Simulation summary

When hexagonal AlBNAs in P-6m2 (+1% biaxial strain parallel to (0001)) is calculated with SCAN, the mean electron effective mass is 0.27 m_e.
When NaLaHf2O6 in P4/mmm (on the lattice of NaLaTi2O6) is calculated with TPSS, the mean electron effective mass is 0.51 m_e.
When InGa2N3 in Cm is calculated with GGA-PBE, the mean electron effective mass is 0.08 m_e.
When Ga4Al2P5As in Pmm2 (-0.5% uniaxial strain along [010]) is calculated with GGA-PBEsol, the mean electron effective mass is 0.36 m_e.
When OsSbSe in P21/c (+2.4% biaxial strain in the (001) plane) is calculated with DFT-LDA (remark: doubtful), the mean electron effective mass is 0.56 m_e.
We ran r²SCAN on cubic MgCaBaTeO₆ in F-43m (lattice parameters set to BaSrMgTeO₆ values) and found that its mean electron effective mass is 0.38 m_e.
When orthorhombic ordered Cd₀.₄Zn₀.₆Se₀.₈Te₀.₂ in Imm2 (-1.5% biaxial strain parallel to (001)) is calculated with revPBE, the mean electron effective mass is 0.07 m_e.
When wurtzite CdS in P63mc is calculated with GGA-PBE, the mean electron effective mass is 0.12 m_e. As measured, it has an electron mass of 0.21 m_e (wurtzite, 300 K).
When Li2AsPS6 in Cm (+3% biaxial strain in the (100) plane, other dimensions held) is calculated with GLLB-SC, the mean electron effective mass is 2.52 m_e.
When monoclinic ordered Ge₁.₅Si₁.₅N₄ in Pm is calculated with PBEsol+D3(BJ), the mean electron effective mass is 0.37 m_e.
We ran DFT-LDA on orthorhombic ordered CsCaCl₂.₅Br₀.₅ in Cmmm and found that its mean electron effective mass is 0.36 m_e.
When monoclinic ordered Sn₀.₁₂₅Si₀.₈₇₅C in Cm is calculated with DFT-LDA (remark: doubtful), the mean electron effective mass is 0.36 m_e.
When monoclinic tantalum niobium oxide TaNbO₅ in Pm (-1% axial strain in the [001] direction) is calculated with GGA-PBE (remark: doubtful), the mean electron effective mass is 0.62 m_e.
We ran GLLB-SC on trigonal ordered MoSe₁.₅Te₀.₅ in P3m1 (under biaxial strain of +2.4% in the (0001) plane, other dimensions fixed) and found that its mean electron effective mass is 0.63 m_e.
We ran r²SCAN on monoclinic ordered In₀.₅Ga₀.₅P in Cm (pressurized to 1.5 GPa) and found that its mean electron effective mass is 0.13 m_e. Experimentally, In0.5Ga0.5P (alloy, F-43m) has an electron mass of 0.092 m_e (film, optically detected cyclotron resonance).
When trigonal ordered W₀.₅Mo₀.₅S₀.₅Te₁.₅ in P3m1 (+1% axial strain in the [11-20] direction) is calculated with DFT-LDA (remark: doubtful), the mean electron effective mass is 0.57 m_e.